{"formula": "stannite Cu2HgSiTe4", "xc": "DFT-LDA", "average volume per atom [A^3/atom]": 26.8}
{"formula": "NaPbIrH6", "sg": "P3m1", "xc": "r²SCAN+rVV10", "average volume per atom [A^3/atom]": 11.1}
{"formula": "Ti3MoCN3", "sg": "Pmm2", "xc": "GFN1-xTB (tight binding)", "average volume per atom [A^3/atom]": 9.4}
{"formula": "tetragonal LiCa2NS", "sg": "P4/mmm, No. 123", "xc": "PBEsol+D3", "average volume per atom [A^3/atom]": 16.9}
{"formula": "MgZnO2", "sg": "P-3m1", "case": "-0.5% uniaxial strain along [0001]", "xc": "DFT-LDA", "average volume per atom [A^3/atom]": 9.2}
{"formula": "trigonal SrPb2Te3", "sg": "P-3m1, No. 164", "xc": "r²SCAN", "average volume per atom [A^3/atom]": 36.0}
{"formula": "triclinic SnGe7Si4", "sg": "P1, No. 1", "xc": "GGA-PBEsol", "average volume per atom [A^3/atom]": 22.6}
{"formula": "MnWO4", "sg": "P-1", "xc": "MACE-MPA-0 (machine-learned potential)", "remark": "not the ground state", "average volume per atom [A^3/atom]": 12.4, "observed": "MnWO4 (P2/c): volume = 11.53 Å³/atom (diffraction)"}
{"formula": "monoclinic Rb2HfCl2I4", "sg": "C2/m, No. 12", "case": "-0.5% uniaxial deformation along [100]", "xc": "HSE", "average volume per atom [A^3/atom]": 40.5}
{"formula": "tetragonal Fe3Zn", "sg": "P4/mmm, No. 123", "xc": "r²SCAN", "average volume per atom [A^3/atom]": 12.3}
{"formula": "tetragonal TaAsO5", "sg": "P4/nmm, No. 129", "case": "-3.6% uniaxial deformation along [110]", "xc": "r²SCAN+rVV10", "average volume per atom [A^3/atom]": 12.5}
{"formula": "monoclinic BeCdHgZnS4", "sg": "Pm, No. 6", "xc": "HSE", "average volume per atom [A^3/atom]": 21.0}
{"formula": "tetragonal Ga4BAs5", "sg": "I-4, No. 82", "xc": "HISS", "average volume per atom [A^3/atom]": 20.3}
{"formula": "tetragonal HfZrRu2Sb2", "sg": "P-4m2, No. 115", "case": "+2.4% uniaxial deformation along [110]", "xc": "HSE", "average volume per atom [A^3/atom]": 20.8}
{"formula": "W3Cr", "sg": "Pm-3n", "xc": "DFT-LDA", "average volume per atom [A^3/atom]": 14.6}
{"formula": "AlBN2", "sg": "P-4m2", "case": "-3% uniaxial strain along [100]", "xc": "rVV10", "average volume per atom [A^3/atom]": 8.1}
{"formula": "rhombohedral YScSb2", "sg": "R-3m, No. 166", "xc": "DFT-LDA", "average volume per atom [A^3/atom]": 25.7}
{"formula": "tetragonal FeNi2CuN", "sg": "P4/mmm, No. 123", "xc": "MACE-MPA-0 (machine-learned potential)", "average volume per atom [A^3/atom]": 10.6}
{"formula": "monoclinic Pd5PtAg2", "sg": "P2/m, No. 10", "xc": "HISS", "average volume per atom [A^3/atom]": 15.5}
{"formula": "tetragonal W5NbAl2", "sg": "P-4m2, No. 115", "xc": "r²SCAN+SOC", "average volume per atom [A^3/atom]": 15.6}
{"formula": "Ti3Zn2Si", "sg": "P4/mmm", "xc": "r²SCAN", "average volume per atom [A^3/atom]": 14.8}
{"formula": "tetragonal TiPt3", "sg": "I4/mmm, No. 139", "xc": "AM05", "average volume per atom [A^3/atom]": 14.8, "observed": "TiPt3 (P-3m1): volume = 14.61 Å³/atom (diffraction)"}
{"formula": "Tl4InBr3I2", "sg": "C2/m", "xc": "HSE", "average volume per atom [A^3/atom]": 41.2}
{"formula": "rhombohedral MgHfP2", "sg": "R-3m, No. 166", "xc": "GGA-PBEsol", "average volume per atom [A^3/atom]": 18.3}
{"formula": "trigonal RbNaTeI6", "sg": "P312, No. 149", "xc": "DFT-LDA", "average volume per atom [A^3/atom]": 42.9}
{"formula": "InBiS3", "sg": "Cmc21", "xc": "optB88-vdW", "average volume per atom [A^3/atom]": 25.6}
{"formula": "orthorhombic PdPt3S4", "sg": "Fmmm, No. 69", "xc": "TM", "average volume per atom [A^3/atom]": 18.4}
{"formula": "orthorhombic Ba3Hf2ZrO9", "sg": "Cmmm, No. 65", "xc": "GGA-PBEsol", "average volume per atom [A^3/atom]": 14.5}
{"formula": "triclinic Ba2IrBiO6", "sg": "P-1, No. 2", "xc": "SevenNet-l3i5 (machine-learned potential)", "average volume per atom [A^3/atom]": 15.8}
{"formula": "rhombohedral Au2CuAg2Sn", "sg": "R3m, No. 160", "xc": "PET-MAD-S 1.6 (machine-learned potential)", "average volume per atom [A^3/atom]": 20.7}
{"formula": "orthorhombic La2Sc", "sg": "Cmcm, No. 63", "xc": "SG4", "average volume per atom [A^3/atom]": 31.0}
{"formula": "orthorhombic MoPt2", "sg": "Immm, No. 71", "case": "under biaxial strain of +1.6% in the (100) plane", "xc": "HSE", "average volume per atom [A^3/atom]": 15.2, "observed": "unstrained MoPt2 (Immm): volume = 15.06 Å³/atom (diffraction)"}